Computed values

AgNaSe (space group P4/nmm, #129) was studied in r²SCAN+rVV10, where its m_e* equals 0.11 m_0.
Within DFT (LDA), SnZnO2 (space group P4mm, #99) (remark: doubtful) is found to have a m_e* of 0.86 m_0.
Within DFT-PBE, InLuSi2O7 (space group C2, #5) is found to have a m_e* of 0.45 m_0.
PdK2C2 (space group P-3m1, #164) ((10-10) biaxial strain, ε = -2.25%) was studied in WC (remark: doubtful), where its m_e* equals 0.34 m_0.
Within DFT (LDA), AlGaScN3 (space group I4mm, #107) ((001) biaxial strain, ε = -3%) (remark: doubtful) is found to have a m_e* of 0.17 m_0.
ZrSiC2 (space group P63mc) was studied in DFT-PBEsol, where its m_e* equals 0.45 m_0.
TiZrPb2O6 (space group P4mm, #99) (-3% axial strain in the [110] direction) was studied in DFT-PBEsol (remark: doubtful: it relaxed to a cell whose proportions differ from the given one's by over 8%), where its m_e* equals 0.75 m_0.
SnZrPb2O6 (space group P4/mmm, #123) (4 GPa) was studied in DFT (LDA), where its m_e* equals 0.26 m_0.
orthorhombic SiSe2 (space group Ibam, #72) was studied in PBEsol+D3(BJ), where its m_e* equals 0.68 m_0.
MgZnSi2N4 (space group Pc) was studied in RPBE, where its m_e* equals 0.34 m_0.
GeC2O6 (space group C222, #21) was studied in PBE+U, where its m_e* equals 0.74 m_0.
ZnCdSeTe (space group P3m1, #156) ((11-20) biaxial strain, ε = +0.75%) was studied in DFT-PBE, where its m_e* equals 0.07 m_0.
Ta2O5 (space group Cmmm, #65) (+3% axial strain in the [100] direction) was studied in DFT-r2SCAN (remark: doubtful), where its m_e* equals 0.43 m_0.
Within DFT (LDA), Zn7HgS6Se2 (space group Cm, #8) is found to have a m_e* of 0.13 m_0.
Within PBE+D3, MgSbSe3 (space group R-3, #148) (remark: doubtful) is found to have a m_e* of 0.15 m_0.
Within RPBE, GaAl2InPAs3 (space group Pm, #6) ((001) biaxial strain, ε = +0.5%) (remark: doubtful) is found to have a m_e* of 0.10 m_0.
When MoSe2 (1H monolayer, P63/mmc) is measured, the electron mass is 0.8 m_e (monolayer, temperature dependence of Shubnikov-de Haas oscillation amplitude). Within GFN1-xTB (tight binding), 3R-MoSe2 (space group R3m, #160) (remark: doubtful: it relaxed to a cell whose proportions differ from the given one's by over 8%) is found to have a m_e* of 0.93 m_0.
Within DFT-PBE, Sc2YLuO6 (space group P4/mmm, #123) (using the LuYAl2O6 cell parameters) is found to have a m_e* of 0.45 m_0.
Within LDA+U, Ti2SnPb3O9 (space group Cm, #8) is found to have a m_e* of 1.33 m_0.
Within DFT-PBEsol, AlInP2 (space group Pmn21, #31) (remark: doubtful) is found to have a m_e* of 0.21 m_0.
CaTeO3 (space group P21/m, #11) was studied in DFT-r2SCAN, where its m_e* equals 1.00 m_0.
Ge4SSe2Te (space group Pm, #6) (+0.5% axial strain in the [010] direction) was studied in DFT (LDA) (remark: doubtful), where its m_e* equals 0.21 m_0.
Sn2GeSiO8 (space group Pmmm, #47) (-0.8% axial strain in the [100] direction) was studied in vdW-DF-C09, where its m_e* equals 0.19 m_0.
CdCaS2O8 (space group Amm2, #38) was studied in DFT-PBEsol, where its m_e* equals 0.52 m_0.
n = 2 Ruddlesden–Popper Ti2Sr3O7 was studied in LAK, where its m_e* equals 0.69 m_0.
Within DFT-PBEsol, AlGaO3 (space group R3c, #161) is found to have a m_e* of 0.32 m_0.
Sr2ZrTiO6 (space group Pmna) was studied in optB86b-vdW (remark: doubtful), where its m_e* equals 0.80 m_0.
In3GaSc2N6 (space group Cm, #8) ((100) biaxial strain, ε = -3%) was studied in DFT-PBE, where its m_e* equals 0.20 m_0.
Within DFT-r2SCAN, Al3Sc4N7 (space group R-3m, #166) ((0001) biaxial strain, ε = -1.5%) is found to have a m_e* of 0.38 m_0.
Within LDA (VWN), PtHfS4 (space group P2/m, #10) ((001) biaxial strain, ε = -0.8%) (remark: doubtful: the k-points may have missed a band edge, or a crossing of bands) is found to have a m_e* of 0.39 m_0.
ZnPbS2 (space group P-6m2, #187) was studied in rev-vdW-DF2, where its m_e* equals 0.22 m_0.
CdMgS2 (space group R-3m, #166) ((0001) biaxial strain, ε = +0.75%) was studied in DFT (LDA), where its m_e* equals 0.27 m_0.